Computed values

Formula & Symmetry & System & Method & Remark & Result & measured \\
\hline
Mn2SSe & P3m1 & - & SCAN & doubtful: it includes the strain energy of another functional's geometry & formation energy per atom -0.89 eV/atom & - \\
CaPb3 & Pm-3m & - & SCAN & - & atomic volume 29.1 Å³ per atom & volume = 29.25 Å³/atom (diffraction) \\
CoPSe3 & R-3 & - & LDA & doubtful: it includes the strain energy of another functional's geometry & formation energy per atom -0.20 eV/atom & - \\
Mg2ZnO3 & P-3m1 & -2% uniaxial strain along [0001] & rigid-ion Morse (force field) & without LO-TO splitting & maximum zone-center phonon frequency (no LO-TO splitting) 724 cm-1 & - \\
Ca6ZnCoTi2O12 & R32 & - & rigid-ion Morse (force field) & - & bulk modulus K 115 GPa & - \\
RbAgCl2 & P-3m1 & - & PBEsol & - & formation energy per atom -1.15 eV/atom & - \\
wurtzite SiGe & P63mc & +2% uniaxial strain along [1-100] & PW91 & - & E(ε) − E(0) 3.900 meV per atom; axial stress under uniaxial loading (tensile positive) 2.823 GPa & - \\
InAl3P2As2 & Pmm2 & +1.6% uniaxial strain along [100], other dimensions held & PBE & - & electron effective mass m* 0.31 m₀ & - \\
Cu2InAlO4 & P-3m1 & +3.6% uniaxial strain along [1-100], other dimensions held & RPBE & - & computed VBM–CBM gap 0.59 eV & - \\
MoSeTe & R3m & - & optB86b-vdW & - & atomic volume 22.7 Å³ per atom & - \\
HfZrTi2Si4 & Pmmm & - & vdW-DF & - & DOS within ~0.2 eV of E_F 0.544 states/eV per atom & - \\
Cd4HgSe5 & I-4m2 & - & PBEsol & - & bulk modulus K 52 GPa & - \\